| Compound | Space group | Case | Theory | Remark | Calculated minimum direct energy gap [eV] | experimental value |
|---|---|---|---|---|---|---|
| bcc chromium | - | - | PBE0 | - | 0.43 | - |
| O$_{21}$Pb$_{4}$Se$_{6}$V$_{2}$ | Fdd2 | - | rVV10 | - | 2.17 | - |
| rhombohedral SbI3 | R-3 | on the r2SCAN+rVV10 structure | CAM-B3LYP | - | 4.96 | band gap = 2.3 eV |
| monoclinic strontium chromate | - | geometry: r2SCAN | HLE17 | - | 2.85 | - |
| NaB$_{3}$O$_{5}$ (sodium triborate) | P2$_{1}$/c | - | r2SCANh | - | 6.87 | - |
| MnPS3 | C2/m | on the r2SCAN+rVV10 structure | r2SCAN0 | - | 4.07 | optical gap = 3.0 eV (monoclinic) |
| α-silver orthovanadate | - | - | HSE06 | - | 2.64 | - |
| magnesium metasilicate ilmenite | - | - | revPBE | - | 5.81 | MgSiO3 (enstatite, Pbca): band gap = 8.8 eV (300 K, normal-incidence specular reflectance) |
| Ca2Ge | Pnma | on the r2SCAN structure | mTASK | - | 1.32 | - |
| Ba$_{2}$InSmTe$_{5}$ | Cmc2$_{1}$ | - | rev-vdW-DF2 | 4f levels left out | 0.55 | - |
| iridarsenite (iridium diarsenide) | - | geometry: r2SCAN | PBEsol-1/2 | - | 1.17 | - |
| CrC$_{6}$O$_{6}$ (chromium hexacarbonyl) | Pnma | - | optB86b-vdW | - | 3.51 | - |
| O$_{11}$Pb$_{2}$Se$_{2}$V$_{2}$ | P$\bar{1}$ | geometry: r2SCAN | HSE06 | - | 3.70 | - |
| FeCr$_{2}$O$_{4}$ (iron chromite) | Fd$\bar{3}$m | - | PBE0 | - | 3.92 | FeCr2O4 (Fddd): band gap = 2.5 eV (single crystal, 10 K, optical conductivity onset from reflectivity) |
| SrHfO3 | Pnma | on the r2SCAN structure | r2SCANh | - | 5.66 | SrHfO3 (Pnma): band gap = 6.1 eV (film, spectroscopic ellipsometry) |
| Cs3Sb2I9 | P-3m1 | - | r2SCAN0 | - | 2.68 | - |